Computed values

| Crystal | Symmetry | System | Theory | Remark | Volume [Å³ per atom] | experimental value |
|---|---|---|---|---|---|---|
| A15 CoV3 | - | - | PBEsol | - | 12.1 | - |
| Pt2Y2SiTe | R3m, #160 | - | PET-OMat-S (machine-learned potential) | - | 23.2 | - |
| InScYN3 | I4mm, #107 | -1% biaxial strain in the (100) plane | r2SCAN | - | 12.8 | - |
| β-silicon nitride | - | +0.5% biaxial strain in the (10-10) plane | GFN1-xTB (tight binding) | - | 11.4 | unstrained Si3N4 (P63/m): volume = 10.40 Å³/atom (295 K, diffraction) |
| beta-Ti3Au | Pm-3n | - | r2SCAN | - | 16.5 | volume = 16.54 Å³/atom (diffraction) |
| CrZrSb2 | P-3m1, #164 | - | PW91 | not the ground state | 23.3 | - |
| orthorhombic indium monosulfide | - | at 2 GPa | SevenNet-0 (machine-learned potential) | - | 23.2 | InS (Pnnm) at ambient pressure: volume = 23.29 Å³/atom (diffraction) |
| AlGaInP3 | P3m1, #156 | started as P3m1 (form 2) | PBE | - | 22.6 | - |
| PdBi | P6_3/mmc, #194 | - | PBE | - | 23.3 | volume = 22.04 Å³/atom (diffraction) |
| Ti3IrSi4 | Pm | -3% uniaxial strain along [001] | PBEsol | - | 14.0 | - |
| Y2Au2MgSn | P3m1 | - | PET-OMat-S (machine-learned potential) | - | 23.9 | - |
| YTlBr4 | Cmmm | +0.75% uniaxial strain along [001] | LDA | - | 35.3 | - |
| ordered W0.25Mo0.75Te2 | Imm2, #44 | -1.2% uniaxial strain along [010] | rev-vdW-DF2 | - | 25.1 | - |
| VHfSi2 | R-3m, #166 | - | PET-OMat-S (machine-learned potential) | - | 15.7 | - |
| ordered Ge0.5Si0.5O2 | Cmmm, #65 | +1% uniaxial strain along [100] | PBEsol | - | 8.7 | - |
| CuC5N3H4S | P2_1, #4 | - | r2SCAN+rVV10 | - | 11.1 | volume = 12.08 Å³/atom (293 K, diffraction) |